DFT results

Q: What does DFT-r2SCAN give for ScZr6TaC8 (Fm-3m, #225)?
A: The formation enthalpy is -0.95 eV per atom.

Task: estimate the DFT-HSE06 result for SmSI-type HfNCl.
Answer: theoretical lowest direct bandgap 3.64 eV
As measured, it has a smallest direct gap of 4.0 eV (powder, optical spectroscopy).

Q: What does DFT-HSE06 give for Li2Mg2Hg3Al2S9 (Cm, #8)?
A: The theoretical lowest direct bandgap is 2.88 eV.

Task: estimate the DFT-r2SCAN result for Hf8O15 (P1).
Answer: theoretical density 10.46 g/cm3, E_hull (compound itself excluded from the hull) 60 meV atom⁻¹ and cohesion energy 7.73 eV per atom

Task: estimate the r2SCAN+rVV10 result for CsScTe4 (C2/c, #15).
Answer: theoretical band gap Eg 0.38 eV

Q: What does DFT-r2SCAN give for WAlCN (P63mc, #186)?
A: The theoretical density is 10.48 g/cm3, the E_hull (compound itself excluded from the hull) is 355 meV atom⁻¹ and the cohesion energy is 6.54 eV per atom.

Q: What does PBE0 give for Y5AlSi6O21 (P1, #1)?
A: The theoretical lowest direct bandgap is 7.08 eV, the theoretical density is 4.03 g/cm3 and the E_hull (compound itself excluded from the hull) is 82 meV atom⁻¹.

Task: estimate the r2SCAN+rVV10 result for MgHg2Cd8ReS12 (P1, #1) (remark: the magnetic order is undecided).
Answer: net magnetization 0.00 μ_B/atom